{"compound": "Zn6S5Te", "space_group": "Cm", "system": "In dopant on a Zn site (site 5 of 6), 1 in every 12 substituted", "method": "PBE", "remark": "doubtful: the moment doesn't fit the electron count, so bands are partly filled on this k-mesh", "net spin moment of the cell [μB]": 0.548, "largest spin moment on one atom [μB]": 0.102}
{"compound": "CsMn2P2", "space_group": "I4/mmm", "system": "(101) face, 7.4 Å thick film", "method": "PBE", "surface energy [J/m2]": 0.75}
{"compound": "rosiaite-type PbSb2O6", "system": "(11-20) face, 10.8 Å thick film", "method": "PBE", "electron affinity [eV]": 4.91}
{"compound": "NiAl", "system": "slab model of the (110) surface, approximately 8 Å thick, with Si on the outermost Al sites", "method": "LDA", "density of states within about 0.2 eV of the Fermi level [states/eV per atom]": 0.450}
{"compound": "PtAu", "space_group": "R-3m", "system": "(10-10) face, 4.1 Å thick film", "method": "r²SCAN", "work function [eV]": 5.59}
{"compound": "InGaSSe", "space_group": "P-6m2", "system": "neutral Se vacancy, 32 atoms per supercell", "method": "r²SCAN+D4", "computed widest gap near the Fermi level [eV]": 0.803, "computed gap between filled and empty levels [eV]": 0.803}
{"compound": "ScInN2", "space_group": "R-3m", "system": "Ti substituting for Sc, 1 in 7", "method": "PBE", "remark": "doubtful: the moment doesn't fit the electron count, so bands are partly filled on this k-mesh", "net spin moment of the cell [μB]": 0.841, "largest spin moment on one atom [μB]": 0.435}
{"compound": "γ-CuBr", "space_group": "F-43m", "system": "(110) surface, 15.8 Å film", "method": "RPBE", "electron affinity [eV]": 3.74}
{"compound": "V2MnCo", "space_group": "P4/mmm", "method": "vdW-DF-cx", "density of states within about 0.2 eV of the Fermi level [states/eV per atom]": 0.898, "mean Fermi velocity [10⁵ m/s]": 2.504, "spin polarisation near the Fermi level [%]": 35.88, "largest spin moment on one atom [μB]": 1.036}
{"compound": "Pt2AuGa3", "space_group": "C2", "method": "PBEsol", "remark": "doubtful: the k-mesh, or the interpolation on it, may be too coarse", "density of states within about 0.4 eV of the Fermi level [states/eV per atom]": 0.344}
{"compound": "Mn3Ge", "space_group": "Pm-3m", "system": "(111) surface, 6.2 Å film", "method": "PBE", "remark": "doubtful: it includes the strain energy of another functional's geometry", "surface energy [J/m2]": 1.93}
{"compound": "Hf3CN2", "space_group": "P2/m", "method": "LDA", "density of states within about 0.4 eV of the Fermi level [states/eV per atom]": 0.255}
{"compound": "MnNiSe2", "space_group": "R3m", "system": "isolated sheet, 1L", "method": "rev-vdW-DF2", "formation energy [eV/atom]": -0.23}
{"compound": "CdHg2S3", "space_group": "P3m1", "system": "(11-20) surface, 8.5 Å film", "method": "LDA", "computed band gap [eV]": 0.90}
{"compound": "Zn2SSe", "space_group": "R3m", "system": "(11-20) surface, 3.9 Å film", "method": "PBEsol", "computed band gap [eV]": 2.64}
{"compound": "HfZrP2Cl2", "space_group": "Pm", "system": "sheet, 2 layers", "method": "PBE+D3(BJ)", "mean distance to the nearest neighbour [Å]": 2.560, "height between the outermost atoms [Å]": 9.048, "mean spacing of the layers [Å]": 5.984}
{"compound": "NaAlSi", "space_group": "P4/nmm", "system": "Ge dopant on an Al site, 1 in every 8 substituted", "method": "TPSS", "density of states within about 0.4 eV of the Fermi level [states/eV per atom]": 0.157}
{"compound": "CoBr2Cl", "space_group": "Cmcm", "method": "LDA", "remark": "doubtful: it includes the strain energy of another functional's geometry", "formation energy [eV/atom]": -0.72}
{"compound": "CaCd3", "system": "(111) film, about 13 Å thick, with La for the outermost Ca", "method": "PBEsol", "remark": "doubtful", "density of states within about 0.2 eV of the Fermi level [states/eV per atom]": 0.694}
{"compound": "Ni2Cu3", "space_group": "I4/mmm", "system": "(110) face, 5.3 Å thick film", "method": "r²SCAN", "work function [eV]": 4.82}
{"compound": "ordered RuP0.5As0.5", "space_group": "Pmn21", "method": "PET-MAD-S 1.6 (machine-learned potential)", "lowest optical phonon at the zone centre (negative if imaginary) [cm⁻¹]": 94.33}
{"compound": "NbSe2", "space_group": "P63/mmc", "system": "isolated sheet, 2 layers thick", "method": "LDA", "density of states within about 0.2 eV of the Fermi level [states/eV per atom]": 0.749}
{"compound": "ordered WS1.5Te0.5", "space_group": "P3m1", "system": "neutral interstitial Cu atom, vs. pure elements, 24 atoms/cell", "method": "MACE-MPA-0+D3(BJ) (machine-learned potential)", "formation energy [eV]": 0.84}
{"compound": "3R-MoS2", "system": "isolated sheet, 4 layers thick", "method": "LDA", "remark": "doubtful", "ionization energy [eV]": 5.40, "lab value": "MoS2 (2H monolayer, P63/mmc): ionisation energy 6.02 eV (monolayer, UPS)"}
{"compound": "GaSc2Al3N6", "space_group": "Amm2", "system": "Si dopant on a N site (site 4 of 6), 1 in every 12 substituted", "method": "PBE", "remark": "doubtful: it includes the strain energy of another functional's geometry", "substitution energy [eV]": 6.62}
{"compound": "Cu2InAlO4", "space_group": "C2/m", "method": "PBEsol", "remark": "without LO-TO splitting", "highest zone-center phonon frequency [cm-1]": 710}
{"compound": "Na2GaAlO4", "space_group": "Pc", "system": "neutral Ga vacancy, 32 atoms per supercell", "method": "PBEsol", "mean outward shift of the defect site's first shell of neighbours [Å]": 0.190, "largest shift of a host atom [Å]": 0.334}
{"compound": "ordered CdSe0.5Te0.5", "space_group": "P3m1", "system": "(11-20) face, 6.8 Å thick film", "method": "PBE", "mean distance to the nearest neighbour [Å]": 2.674, "distance between the film's outermost nuclei [Å]": 5.057, "shortest distance between two atoms [Å]": 2.599}
{"compound": "Ta3VO10", "space_group": "Pm", "system": "F substituting for O (site 1 of 10), 10% F", "method": "PBE0", "computed gap between filled and empty levels [eV]": 2.083, "net spin moment of the cell [μB]": 0.999, "largest spin moment on one atom [μB]": 1.014}
{"compound": "ordered Sb2Se1.5Te1.5", "space_group": "C2/m", "method": "PBE+D3(BJ)", "volume [Å³/atom]": 29.2}
{"compound": "H4CdZnO4", "space_group": "P2/m", "system": "isolated sheet, 2 layers thick", "method": "r²SCAN+rVV10", "ionization energy [eV]": 4.27}
{"compound": "Ti7C2N5", "space_group": "C2/m", "method": "PBEsol", "volume [Å³/atom]": 9.5}